Relaxed structures from a DFT study of C on O's site in SnO2 (P42/mnm)

They can include metastable forms and reference structures, such as a clean host or a free molecule. Learned potentials proposed many of the starting structures, and made any amorphous part.

A periodic cell (CO47Sn24, charge +1, atomic moments summing to 0.9 μB), relaxed in r2SCAN with forces of up to 0.37 eV/Å left:
72
Lattice="9.5187 0 0 0 9.5187 0 0 0 9.6027" pbc="T T T"
O 6.34 1.405 0.03
O 6.308 6.14 0.02
O 7.984 8.015 0.033
Sn 9.499 4.828 0.086
Sn 4.916 9.46 0.086
Sn 9.298 9.46 0.057
O 8.641 1.015 1.65
Sn 7.138 2.423 1.641
O 5.551 3.751 1.567
O 0.873 3.876 1.62
O 3.821 5.679 1.57
Sn 2.385 7.176 1.616
O 0.884 8.585 1.598
O 4.027 0.891 1.657
Sn 2.419 2.349 1.671
O 8.614 5.753 1.655
Sn 7.114 7.077 1.666
O 5.685 8.471 1.675
O 6.268 1.439 3.241
O 8.002 3.394 3.237
Sn 4.699 4.732 3.227
Sn 0.031 4.768 3.218
O 6.209 6.135 3.249
O 1.504 6.208 3.217
O 3.297 8.102 3.228
O 8.029 8.107 3.207
Sn 0.005 9.514 3.221
Sn 4.793 0.006 3.269
O 1.48 1.392 3.296
O 3.236 3.321 3.359
O 8.608 0.968 4.808
Sn 7.138 2.4 4.83
O 0.887 3.8 4.85
O 8.629 5.758 4.764
Sn 2.39 7.167 4.817
Sn 7.147 7.165 4.79
O 0.879 8.547 4.812
O 3.881 1.005 4.908
Sn 2.3 2.312 4.904
O 5.594 3.768 4.86
O 3.858 5.723 4.853
O 5.67 8.567 4.852
Sn 9.466 4.84 6.341
O 6.251 1.443 6.437
O 8.071 3.353 6.437
Sn 4.849 4.848 6.409
O 1.493 6.189 6.423
O 6.345 6.166 6.393
O 8.06 8.046 6.425
O 3.275 8.142 6.422
Sn 9.456 9.499 6.364
O 1.492 1.355 6.525
Sn 4.803 9.516 6.451
O 3.039 3.62 6.679
C 2.437 3.757 7.827
O 1.131 3.856 7.881
O 8.559 0.914 7.976
Sn 7.142 2.402 8.018
O 5.66 3.825 8.005
O 8.674 5.673 8.025
O 4.018 5.89 7.992
Sn 2.416 7.143 8
Sn 7.154 7.099 8.011
O 5.703 8.534 8.031
O 0.946 8.589 7.967
O 3.957 0.945 8.101
Sn 2.029 1.062 8.549
O 3.045 3.692 8.936
O 8.092 3.341 9.599
Sn 4.803 4.822 9.587
O 1.503 6.203 9.586
O 3.229 8.212 9.598

A periodic cell (CO47Sn24, charge -1, net moment 1 μB), relaxed in HSE06:
72
Lattice="9.5187 0 0 0 9.5187 0 0 0 9.6027" pbc="T T T"
O 3.902 0.931 1.615
O 8.513 0.866 1.644
Sn 2.379 2.377 1.593
Sn 7.142 2.375 1.604
O 0.933 3.901 1.615
O 5.716 3.86 1.608
O 3.86 5.713 1.608
O 8.586 5.686 1.597
Sn 2.376 7.141 1.604
Sn 7.142 7.141 1.604
O 0.869 8.513 1.644
O 5.689 8.585 1.597
Sn 4.773 0.002 3.2
O 1.45 1.45 3.238
O 6.208 1.478 3.214
O 3.3 3.299 3.195
O 8.072 3.303 3.202
Sn 0.004 4.771 3.2
Sn 4.758 4.756 3.196
O 1.479 6.207 3.214
O 6.213 6.214 3.202
O 8.049 8.047 3.214
O 3.306 8.07 3.201
Sn 9.516 9.515 3.202
O 3.846 0.921 4.798
O 8.578 0.906 4.799
Sn 2.374 2.373 4.799
Sn 7.148 2.385 4.799
O 0.925 3.847 4.799
O 5.686 3.844 4.799
O 3.844 5.682 4.799
O 8.593 5.677 4.798
Sn 2.387 7.147 4.799
Sn 7.132 7.131 4.799
O 0.91 8.579 4.798
O 5.681 8.594 4.799
Sn 4.772 0.003 6.398
O 1.449 1.451 6.359
O 6.205 1.48 6.384
O 3.302 3.297 6.402
O 8.074 3.302 6.396
Sn 0.004 4.771 6.397
Sn 4.758 4.756 6.401
O 1.476 6.209 6.383
O 6.213 6.214 6.395
O 8.052 8.045 6.383
O 3.307 8.068 6.396
Sn 9.516 9.514 6.396
O 3.9 0.929 7.982
O 8.511 0.864 7.953
Sn 2.379 2.378 8.005
Sn 7.142 2.375 7.994
O 0.936 3.904 7.982
O 5.716 3.861 7.99
O 3.858 5.711 7.99
O 8.585 5.685 8.001
Sn 2.376 7.141 7.994
Sn 7.142 7.141 7.993
O 0.87 8.514 7.954
O 5.69 8.587 8.001
Sn 4.767 0.008 9.6
C 1.433 1.436 9.6
O 6.219 1.471 9.6
O 8.088 3.282 9.6
O 3.368 3.363 9.6
Sn 0.009 4.766 9.6
Sn 4.777 4.775 9.6
O 1.47 6.221 9.6
O 6.223 6.224 9.6
O 3.286 8.084 9.6
O 8.055 8.051 9.6
Sn 9.495 9.495 9.6

A periodic cell (CO47Sn24, charge +3, net moment 1 μB), relaxed in HSE06 with forces of up to 0.48 eV/Å left:
72
Lattice="9.5187 0 0 0 9.5187 0 0 0 9.6027" pbc="T T T"
O 6.324 1.427 0.02
O 8.107 3.332 -0.001
O 6.292 6.159 0.02
O 7.993 7.975 0.026
Sn 9.498 4.835 0.079
Sn 9.275 9.425 0.073
Sn 4.914 9.46 0.051
O 3.933 0.929 1.596
O 8.642 0.996 1.629
Sn 7.135 2.427 1.627
O 5.553 3.766 1.57
O 0.909 3.853 1.599
O 3.818 5.659 1.571
Sn 2.392 7.17 1.609
O 0.904 8.631 1.573
Sn 2.369 2.341 1.741
O 8.611 5.72 1.652
Sn 7.095 7.072 1.665
O 5.687 8.534 1.661
Sn 4.764 0.034 3.241
O 6.237 1.467 3.216
O 8.028 3.359 3.222
Sn 4.702 4.735 3.226
Sn 0.034 4.763 3.217
O 6.2 6.15 3.244
O 1.497 6.218 3.204
O 3.288 8.109 3.215
O 8.033 8.074 3.193
Sn 9.507 9.494 3.219
O 1.455 1.398 3.299
O 3.241 3.299 3.333
O 8.588 0.943 4.794
Sn 7.133 2.398 4.819
O 0.918 3.815 4.85
O 3.842 5.692 4.849
O 8.626 5.729 4.767
Sn 2.386 7.164 4.812
Sn 7.149 7.157 4.784
O 0.875 8.558 4.812
O 5.679 8.588 4.811
O 3.877 1.005 4.9
Sn 2.304 2.312 4.899
O 5.596 3.78 4.856
Sn 9.48 4.832 6.343
O 6.279 1.441 6.437
O 8.097 3.326 6.428
Sn 4.85 4.844 6.411
O 1.477 6.223 6.431
O 6.327 6.184 6.383
O 8.068 8.027 6.431
O 3.275 8.136 6.418
Sn 4.835 9.497 6.423
Sn 9.429 9.495 6.356
O 1.468 1.354 6.483
O 3.044 3.598 6.752
C 2.456 3.748 7.89
O 1.163 3.891 7.931
O 8.628 0.926 8.028
Sn 7.155 2.409 8.016
O 5.679 3.848 8.007
O 8.67 5.65 8.018
O 3.997 5.852 7.993
Sn 2.429 7.142 8.002
Sn 7.146 7.08 8.003
O 5.727 8.536 8.017
O 0.983 8.683 8.033
O 3.971 0.899 8.06
Sn 2.045 1.06 8.44
O 3.06 3.638 9.004
Sn 4.812 4.824 9.588
O 1.486 6.225 9.587
O 3.256 8.175 9.601

A periodic cell (CO47Sn24, charge -2), relaxed in HSE06 with forces of up to 0.14 eV/Å left:
72
Lattice="9.5187 0 0 0 9.5187 0 0 0 9.6027" pbc="T T T"
O 3.937 0.942 1.643
Sn 2.354 2.342 1.564
Sn 7.144 2.37 1.607
O 0.939 3.924 1.64
O 5.722 3.86 1.611
O 3.861 5.719 1.61
O 8.586 5.69 1.589
Sn 2.371 7.143 1.606
Sn 7.154 7.152 1.597
O 5.693 8.585 1.589
O 8.493 0.854 1.664
O 0.851 8.488 1.665
Sn 4.785 0.001 3.202
O 1.443 1.442 3.25
O 6.217 1.477 3.226
O 3.29 3.29 3.185
O 8.069 3.313 3.204
Sn 4.745 4.745 3.19
Sn 0.006 4.779 3.2
O 1.484 6.212 3.224
O 6.208 6.209 3.197
O 8.042 8.045 3.225
O 3.316 8.068 3.203
Sn 9.514 9.513 3.205
O 3.851 0.919 4.799
O 8.571 0.904 4.8
Sn 2.373 2.372 4.798
Sn 7.156 2.393 4.8
O 5.681 3.844 4.798
O 0.923 3.852 4.799
O 3.843 5.677 4.799
O 8.586 5.679 4.796
Sn 7.12 7.118 4.799
Sn 2.394 7.154 4.798
O 0.908 8.573 4.798
O 5.682 8.588 4.801
O 1.442 1.444 6.347
Sn 4.78 0.004 6.399
O 6.209 1.485 6.374
O 3.294 3.285 6.412
O 8.072 3.312 6.396
Sn 4.747 4.743 6.408
Sn 0.003 4.784 6.395
O 1.476 6.219 6.372
O 6.208 6.208 6.4
O 8.05 8.038 6.372
O 3.317 8.065 6.393
Sn 9.515 9.512 6.393
O 8.485 0.846 7.932
O 0.86 8.496 7.934
O 3.92 0.934 7.959
Sn 2.343 2.353 8.034
Sn 7.144 2.369 7.991
O 0.95 3.942 7.953
O 5.723 3.862 7.987
O 3.859 5.717 7.987
O 8.584 5.689 8.009
Sn 2.371 7.142 7.991
Sn 7.154 7.153 8
O 5.694 8.586 8.008
Sn 0.026 0.025 9.6
Sn 4.732 0.026 9.6
C 1.438 1.453 9.6
O 6.215 1.471 9.6
O 8.065 3.292 9.599
O 3.38 3.373 9.6
Sn 0.03 4.728 9.6
Sn 4.775 4.774 9.6
O 1.47 6.216 9.601
O 6.225 6.225 9.6
O 3.295 8.062 9.601
O 8.078 8.074 9.6

A periodic cell (CO47Sn24, net moment 2 μB), relaxed in HSE06 with forces of up to 0.23 eV/Å left:
72
Lattice="9.5187 0 0 0 9.5187 0 0 0 9.6027" pbc="T T T"
O 3.854 0.938 1.597
O 8.527 0.875 1.632
Sn 7.131 2.372 1.605
Sn 2.449 2.451 1.623
O 5.693 3.85 1.606
O 0.93 3.851 1.598
O 3.852 5.7 1.606
O 8.589 5.676 1.602
Sn 2.37 7.134 1.605
Sn 7.129 7.131 1.615
O 0.869 8.525 1.633
O 5.67 8.588 1.603
Sn 4.755 0 3.203
O 1.467 1.463 3.183
O 6.195 1.47 3.21
O 3.314 3.322 3.225
O 8.063 3.298 3.199
Sn 4.772 4.774 3.205
Sn 9.516 4.758 3.203
O 1.472 6.193 3.209
O 6.221 6.219 3.208
O 3.291 8.07 3.199
O 8.049 8.055 3.207
Sn 9.515 9.517 3.2
O 3.826 0.922 4.8
O 8.6 0.925 4.799
Sn 2.366 2.368 4.8
Sn 7.138 2.379 4.8
O 0.916 3.825 4.8
O 5.691 3.849 4.8
O 3.85 5.698 4.8
O 8.597 5.679 4.8
Sn 2.377 7.141 4.8
Sn 7.142 7.145 4.8
O 0.919 8.599 4.8
O 5.673 8.596 4.8
Sn 4.755 0 6.397
O 1.464 1.466 6.417
O 6.195 1.47 6.39
O 3.315 3.321 6.375
O 8.064 3.298 6.401
Sn 4.771 4.774 6.394
Sn 9.517 4.757 6.397
O 1.472 6.193 6.39
O 6.221 6.219 6.392
O 3.291 8.07 6.401
O 8.049 8.056 6.393
Sn 9.515 9.517 6.4
O 3.853 0.937 8.002
O 8.527 0.876 7.968
Sn 7.132 2.372 7.995
Sn 2.449 2.451 7.976
O 5.693 3.85 7.994
O 0.931 3.852 8.003
O 3.852 5.7 7.994
O 8.589 5.677 7.997
Sn 2.37 7.134 7.995
Sn 7.129 7.131 7.985
O 0.868 8.525 7.967
O 5.67 8.588 7.998
C 1.391 1.386 9.601
O 6.208 1.46 9.601
O 8.07 3.285 9.601
O 3.35 3.358 9.601
Sn 4.787 4.789 9.601
Sn 9.509 4.764 9.601
O 1.462 6.206 9.602
O 6.224 6.221 9.601
O 8.019 8.026 9.601
O 3.278 8.077 9.601
Sn 9.432 9.434 9.601
Sn 4.762 9.511 9.601

A periodic cell (CO47Sn24, charge +6), relaxed in DD-RSH-CAM with forces of up to 0.23 eV/Å left:
72
Lattice="9.5187 0 0 0 9.5187 0 0 0 9.6027" pbc="T T T"
O 1.946 1.018 0.015
O 6.217 1.598 0.047
O 8.062 3.38 0.024
Sn 4.773 4.806 0.03
Sn 9.506 4.82 0.017
O 1.533 6.294 0.025
O 6.24 6.268 0.029
O 7.77 8.226 0.041
Sn 5.978 9.237 0.016
Sn 9.453 9.424 0.029
O 3.25 3.255 0.053
O 8.643 0.971 1.572
O 0.843 3.881 1.601
O 5.664 3.888 1.621
O 3.83 5.742 1.604
O 8.671 5.711 1.628
O 0.851 8.538 1.601
Sn 7.192 2.51 1.655
Sn 2.324 2.656 1.711
Sn 7.156 6.973 1.73
Sn 2.304 7.1 1.71
O 5.612 8.493 1.735
O 1.59 1.417 3.1
Sn 9.503 0.007 3.217
O 6.161 1.43 3.151
O 3.373 3.277 3.239
O 8.038 8.069 3.207
O 3.279 8.152 3.176
O 8.048 3.31 3.262
Sn 4.776 4.791 3.252
Sn 9.509 4.757 3.273
O 1.461 6.2 3.265
O 6.242 6.19 3.293
Sn 4.879 9.391 3.381
O 8.584 0.934 4.816
Sn 2.397 2.322 4.811
Sn 7.085 2.356 4.833
O 0.942 3.769 4.797
O 5.657 3.804 4.821
O 3.852 5.733 4.819
O 8.632 5.67 4.831
Sn 7.234 7.126 4.845
Sn 2.375 7.173 4.817
O 0.936 8.656 4.818
O 3.873 0.871 4.852
O 5.735 8.524 4.909
Sn 9.511 0.026 6.428
O 3.361 3.303 6.364
O 8.057 3.296 6.401
Sn 0.01 4.709 6.37
Sn 4.78 4.784 6.394
O 1.447 6.167 6.35
O 6.269 6.15 6.376
Sn 4.785 9.45 6.416
O 6.165 1.439 6.522
O 1.5 1.484 6.473
O 8.091 8.046 6.463
O 3.262 8.092 6.469
Sn 2.395 2.616 7.914
Sn 2.284 7.028 7.913
Sn 7.175 6.961 7.931
O 5.669 8.446 7.919
Sn 7.18 2.502 8.009
O 5.647 3.872 8.043
O 3.821 5.7 8.042
O 8.691 5.697 8.014
O 8.627 0.952 8.091
O 0.899 3.868 8.057
O 0.904 8.569 8.054
O 3.6 0.841 8.228
C 2.927 0.282 9.155
O 3.235 8.676 9.599

A periodic cell (CO47Sn24, charge +5, net moment 1 μB), relaxed in DD-RSH-CAM with forces of up to 0.18 eV/Å left:
72
Lattice="9.5187 0 0 0 9.5187 0 0 0 9.6027" pbc="T T T"
O 6.242 1.581 0.04
O 3.263 3.279 0.029
O 8.071 3.37 0.03
Sn 0.024 4.783 0.039
Sn 4.768 4.797 0.032
O 1.541 6.283 0.028
O 6.24 6.257 0.027
O 7.749 8.235 0.032
Sn 5.906 9.229 0.021
Sn 9.441 9.42 0.026
O 8.646 0.965 1.574
O 0.919 3.835 1.611
O 5.657 3.878 1.627
O 8.687 5.695 1.625
O 3.84 5.75 1.608
O 0.858 8.544 1.595
Sn 7.196 2.503 1.66
Sn 2.434 2.564 1.747
Sn 7.169 6.972 1.72
Sn 2.296 7.087 1.716
O 5.633 8.467 1.748
Sn 9.508 0.016 3.226
O 1.53 1.434 3.184
O 6.193 1.457 3.163
O 3.246 8.135 3.181
O 8.065 8.058 3.199
O 3.341 3.341 3.311
O 8.067 3.312 3.261
Sn 0.016 4.731 3.271
Sn 4.776 4.798 3.261
O 1.458 6.186 3.273
O 6.26 6.173 3.282
Sn 4.785 9.489 3.306
O 8.578 0.928 4.831
Sn 2.375 2.341 4.846
Sn 7.094 2.361 4.836
O 0.925 3.783 4.834
O 5.669 3.816 4.831
O 8.624 5.678 4.821
O 3.866 5.751 4.833
Sn 7.212 7.146 4.826
Sn 2.376 7.172 4.823
O 0.927 8.642 4.83
O 5.705 8.557 4.82
O 3.851 0.899 4.876
Sn 9.508 0.02 6.431
O 3.354 3.322 6.385
O 8.053 3.305 6.409
Sn 9.508 4.735 6.38
Sn 4.785 4.788 6.401
O 1.448 6.17 6.358
O 6.265 6.17 6.373
Sn 4.804 9.44 6.375
O 6.176 1.438 6.516
O 1.493 1.481 6.498
O 3.264 8.094 6.469
O 8.071 8.052 6.451
Sn 2.392 2.616 7.932
Sn 2.29 7.033 7.919
Sn 7.18 6.968 7.935
O 5.676 8.451 7.901
Sn 7.184 2.492 8.011
O 0.894 3.871 8.049
O 5.665 3.877 8.041
O 3.833 5.716 8.043
O 8.69 5.696 8.041
O 0.866 8.53 8.045
O 8.633 0.953 8.086
O 3.636 0.839 8.215
C 2.921 0.268 9.097
O 1.916 0.988 9.509
O 3.225 8.66 9.548

A periodic cell (CO47Sn24, charge +4), relaxed in DD-RSH-CAM:
72
Lattice="9.5187 0 0 0 9.5187 0 0 0 9.6027" pbc="T T T"
O 6.29 1.456 0.016
O 8.126 3.316 0.007
O 6.28 6.189 0.032
O 7.994 7.938 0.034
O 3.282 8.153 0.015
Sn 4.913 9.461 0.027
Sn 9.504 4.829 0.068
Sn 9.239 9.399 0.094
O 3.827 1.007 1.548
O 8.603 0.964 1.637
Sn 7.127 2.429 1.626
O 0.976 3.781 1.56
O 5.568 3.791 1.577
O 3.815 5.652 1.581
Sn 2.39 7.168 1.61
O 0.899 8.646 1.575
O 8.63 5.673 1.656
Sn 7.091 7.069 1.672
O 5.675 8.595 1.659
Sn 2.349 2.34 1.764
Sn 4.748 0.052 3.234
O 6.196 1.5 3.212
O 8.061 3.327 3.219
Sn 0.04 4.75 3.223
Sn 4.708 4.746 3.23
O 1.495 6.21 3.201
O 6.195 6.168 3.241
O 8.039 8.048 3.191
O 3.277 8.124 3.21
Sn 9.487 9.483 3.226
O 1.429 1.412 3.271
O 3.242 3.284 3.302
O 8.575 0.93 4.796
Sn 7.129 2.401 4.821
O 3.828 5.677 4.85
O 8.624 5.707 4.77
Sn 2.383 7.165 4.815
Sn 7.149 7.151 4.787
O 0.882 8.582 4.819
O 5.688 8.61 4.795
O 3.85 1.001 4.889
Sn 2.29 2.299 4.889
O 0.944 3.818 4.855
O 5.604 3.802 4.856
Sn 9.49 4.834 6.348
O 6.269 1.459 6.441
O 8.117 3.312 6.429
Sn 4.849 4.854 6.419
O 1.465 6.248 6.444
O 6.307 6.21 6.382
O 8.086 8.014 6.437
O 3.286 8.12 6.416
Sn 4.847 9.487 6.406
Sn 9.416 9.502 6.362
O 1.454 1.37 6.489
O 3.057 3.61 6.827
O 3.953 0.842 8.044
Sn 7.157 2.42 8.017
C 2.478 3.759 7.952
O 1.203 3.921 7.978
O 5.701 3.879 8.012
O 8.663 5.632 8.017
O 3.981 5.837 8.006
Sn 2.442 7.149 8.012
Sn 7.144 7.07 8.001
O 5.751 8.552 8.009
O 8.641 0.92 8.057
O 1.029 8.758 8.085
Sn 2.048 1.075 8.407
O 3.075 3.613 9.063
Sn 4.824 4.84 9.595
O 1.476 6.237 9.593

A periodic cell (CO47Sn24, charge +2), relaxed in DD-RSH-CAM with forces of up to 0.19 eV/Å left:
72
Lattice="9.5187 0 0 0 9.5187 0 0 0 9.6027" pbc="T T T"
O 6.29 1.45 0.024
O 8.101 3.317 0
O 6.283 6.189 0.018
O 8.03 7.971 0.018
O 3.274 8.118 0.014
Sn 9.472 4.85 0.103
Sn 4.903 9.444 0.085
Sn 9.306 9.438 0.066
O 3.984 0.82 1.645
O 8.602 0.959 1.63
Sn 7.126 2.415 1.636
O 5.579 3.797 1.577
O 0.843 3.922 1.626
O 3.811 5.642 1.579
Sn 2.383 7.159 1.62
O 0.9 8.621 1.588
Sn 2.441 2.4 1.718
O 8.568 5.735 1.661
Sn 7.114 7.09 1.672
O 5.741 8.519 1.666
O 6.233 1.474 3.237
O 8.013 3.346 3.231
Sn 4.716 4.742 3.242
Sn 0.006 4.77 3.226
O 1.479 6.23 3.219
O 3.309 8.062 3.228
O 8.057 8.073 3.219
Sn 0.004 9.517 3.222
Sn 4.785 -0.001 3.261
O 1.445 1.425 3.302
O 6.198 6.17 3.251
O 3.277 3.31 3.416
O 8.575 0.928 4.807
Sn 7.131 2.393 4.83
O 0.891 3.818 4.849
O 8.606 5.716 4.784
Sn 2.386 7.159 4.817
Sn 7.151 7.156 4.79
O 0.888 8.571 4.812
O 5.697 8.595 4.838
O 3.861 0.965 4.908
Sn 2.292 2.305 4.889
O 5.639 3.82 4.872
O 3.863 5.711 4.856
Sn 9.481 4.822 6.348
O 6.236 1.468 6.446
O 8.091 3.314 6.441
Sn 4.858 4.864 6.417
O 1.474 6.225 6.426
O 6.32 6.213 6.399
O 8.079 8.014 6.428
O 3.29 8.11 6.421
Sn 4.817 9.499 6.436
Sn 9.435 9.487 6.355
O 1.464 1.357 6.479
O 3.038 3.632 6.682
C 2.459 3.783 7.814
O 1.177 3.911 7.87
O 8.573 0.884 8.007
Sn 7.145 2.4 8.023
O 5.687 3.87 8.013
O 8.662 5.636 8.024
O 4.004 5.869 7.99
Sn 2.423 7.142 8.006
Sn 7.154 7.098 8.011
O 5.741 8.566 8.032
O 0.986 8.655 7.992
O 3.928 0.84 8.087
Sn 2.013 1.079 8.438
O 3.066 3.704 8.893
Sn 4.813 4.842 9.59
O 1.47 6.231 9.589

A periodic cell (CO47Sn24, charge +1, net moment 1 μB), relaxed in DD-RSH-CAM with forces of up to 0.13 eV/Å left:
72
Lattice="9.5187 0 0 0 9.5187 0 0 0 9.6027" pbc="T T T"
Sn 4.784 0.003 0.01
Sn 0.011 4.762 0.004
O 1.433 6.291 0.028
C 1.428 0.528 0.794
O 8.44 0.841 1.631
O 3.967 0.931 1.64
Sn 7.108 2.395 1.603
O 0.93 3.829 1.585
O 5.661 3.844 1.571
O 3.839 5.639 1.582
O 8.581 5.661 1.584
Sn 2.479 7.137 1.595
Sn 7.114 7.098 1.598
O 5.716 8.578 1.591
Sn 2.367 2.297 1.659
O 1.304 8.962 1.708
O 1.436 6.293 3.143
Sn 9.456 0.082 3.226
O 6.21 1.498 3.224
O 3.305 3.276 3.187
O 8.066 3.301 3.192
Sn 4.758 4.747 3.193
Sn 0.01 4.762 3.186
O 6.211 6.221 3.2
O 3.387 8.012 3.208
O 8.116 8.034 3.158
Sn 4.811 9.509 3.215
O 1.362 1.539 3.331
O 3.828 0.902 4.801
O 8.548 0.925 4.826
Sn 2.384 2.389 4.796
Sn 7.117 2.416 4.801
O 0.95 3.889 4.804
O 5.683 3.886 4.791
O 3.813 5.683 4.768
O 8.601 5.68 4.78
Sn 7.17 7.147 4.775
Sn 2.374 7.157 4.78
O 0.923 8.629 4.757
O 5.724 8.615 4.807
O 3.354 3.342 6.325
Sn 0.015 9.509 6.344
Sn 4.761 0.002 6.394
O 1.481 1.502 6.439
O 6.155 1.521 6.392
O 8.04 3.34 6.39
Sn 0.003 4.771 6.386
Sn 4.758 4.831 6.367
O 1.456 6.228 6.386
O 6.21 6.236 6.375
O 8.059 8.038 6.388
O 3.301 8.058 6.395
O 8.503 0.965 7.856
Sn 2.513 2.489 7.884
O 0.839 8.578 7.914
O 3.803 0.925 8.017
Sn 7.085 2.447 7.972
O 0.947 3.801 8.018
O 5.627 3.867 7.985
O 3.784 5.662 7.995
O 8.605 5.655 7.998
Sn 7.116 7.106 7.967
Sn 2.337 7.176 7.99
O 5.691 8.619 7.993
Sn 9.204 0.046 9.431
O 6.234 1.466 9.57
O 3.232 3.22 9.595
O 8.079 3.268 9.588
Sn 4.733 4.762 9.583
O 6.2 6.209 9.576
O 3.341 8.043 9.582
O 8.034 8.001 9.579

A periodic cell (CO47Sn24), relaxed in DD-RSH-CAM:
72
Lattice="9.5187 0 0 0 9.5187 0 0 0 9.6027" pbc="T T T"
O 3.857 0.918 1.593
O 8.547 0.887 1.619
Sn 2.423 2.428 1.638
Sn 7.135 2.378 1.605
O 0.911 3.858 1.595
O 5.692 3.852 1.608
O 3.854 5.7 1.608
O 8.586 5.681 1.602
Sn 2.376 7.138 1.605
Sn 7.118 7.12 1.617
O 0.883 8.548 1.62
O 5.674 8.585 1.602
Sn 0.001 0.004 3.201
O 1.463 1.463 3.223
O 6.204 1.467 3.203
O 3.308 3.315 3.221
O 8.059 3.297 3.202
Sn 4.769 4.772 3.206
Sn 9.513 4.761 3.203
O 1.468 6.204 3.204
O 6.22 6.218 3.214
O 3.291 8.065 3.202
O 8.05 8.055 3.199
Sn 4.757 9.516 3.202
O 3.844 0.924 4.799
O 8.589 0.912 4.8
Sn 2.365 2.368 4.8
Sn 7.136 2.376 4.8
O 0.918 3.842 4.8
O 5.683 3.844 4.8
O 3.846 5.689 4.8
O 8.599 5.682 4.801
Sn 2.374 7.138 4.8
Sn 7.149 7.15 4.8
O 0.906 8.587 4.8
O 5.676 8.597 4.8
Sn 0.002 0.004 6.399
O 1.464 1.462 6.377
O 6.205 1.466 6.396
O 3.308 3.315 6.379
O 8.059 3.297 6.398
Sn 4.769 4.772 6.394
Sn 9.514 4.759 6.398
O 1.469 6.202 6.397
O 6.221 6.218 6.386
O 3.29 8.066 6.398
O 8.049 8.056 6.401
Sn 4.758 9.515 6.397
O 3.861 0.918 8.005
O 8.549 0.889 7.98
Sn 2.426 2.426 7.962
Sn 7.135 2.378 7.995
O 0.911 3.855 8.008
O 5.692 3.851 7.992
O 3.854 5.7 7.992
O 8.587 5.681 7.998
Sn 2.376 7.138 7.995
Sn 7.119 7.121 7.983
O 0.88 8.545 7.98
O 5.675 8.584 7.998
C 1.427 1.425 9.601
O 6.223 1.46 9.601
O 8.08 3.28 9.602
O 3.346 3.354 9.601
Sn 4.772 4.774 9.601
Sn 9.508 4.781 9.602
O 1.462 6.221 9.601
O 6.218 6.214 9.601
O 8.012 8.018 9.601
O 3.272 8.089 9.601
Sn 9.423 9.426 9.601
Sn 4.78 9.51 9.601

A periodic cell (CO47Sn24, charge -1, net moment 1 μB), relaxed in DD-RSH-CAM with forces of up to 0.22 eV/Å left:
72
Lattice="9.5187 0 0 0 9.5187 0 0 0 9.6027" pbc="T T T"
O 3.905 0.926 1.616
O 8.517 0.867 1.646
Sn 2.389 2.387 1.603
Sn 7.142 2.374 1.604
O 0.927 3.905 1.616
O 5.711 3.86 1.609
O 3.861 5.709 1.609
O 8.587 5.685 1.597
Sn 2.376 7.14 1.604
Sn 7.141 7.139 1.604
O 0.87 8.517 1.646
O 5.687 8.587 1.598
Sn 4.772 0.002 3.2
O 1.452 1.452 3.241
O 6.211 1.478 3.214
O 3.302 3.3 3.203
O 8.068 3.301 3.202
Sn 0.004 4.77 3.2
Sn 4.76 4.759 3.197
O 1.479 6.21 3.214
O 6.217 6.217 3.204
O 8.046 8.044 3.214
O 3.304 8.066 3.202
Sn 9.515 9.514 3.203
O 3.849 0.918 4.798
O 8.581 0.905 4.799
Sn 2.373 2.372 4.799
Sn 7.148 2.384 4.799
O 0.922 3.849 4.799
O 5.685 3.847 4.799
O 3.847 5.681 4.799
O 8.596 5.676 4.798
Sn 2.385 7.146 4.799
Sn 7.133 7.132 4.799
O 0.909 8.582 4.799
O 5.679 8.596 4.799
Sn 4.771 0.002 6.397
O 1.451 1.452 6.357
O 6.209 1.48 6.383
O 3.304 3.299 6.395
O 8.069 3.3 6.396
Sn 0.003 4.771 6.397
Sn 4.761 4.759 6.401
O 1.477 6.212 6.383
O 6.216 6.217 6.394
O 8.048 8.042 6.384
O 3.305 8.065 6.395
Sn 9.515 9.513 6.395
O 3.903 0.923 7.982
O 8.515 0.865 7.951
Sn 2.388 2.387 7.994
Sn 7.142 2.374 7.993
O 0.93 3.907 7.981
O 5.712 3.861 7.989
O 3.859 5.707 7.989
O 8.586 5.684 8
Sn 2.375 7.14 7.993
Sn 7.141 7.139 7.993
O 0.871 8.518 7.952
O 5.688 8.588 8
Sn 4.768 0.007 9.6
C 1.434 1.437 9.6
O 6.223 1.472 9.6
O 8.082 3.282 9.6
O 3.369 3.364 9.6
Sn 0.008 4.767 9.6
Sn 4.776 4.774 9.6
O 1.471 6.223 9.6
O 6.224 6.224 9.6
O 8.048 8.044 9.6
O 3.286 8.079 9.6
Sn 9.484 9.484 9.6
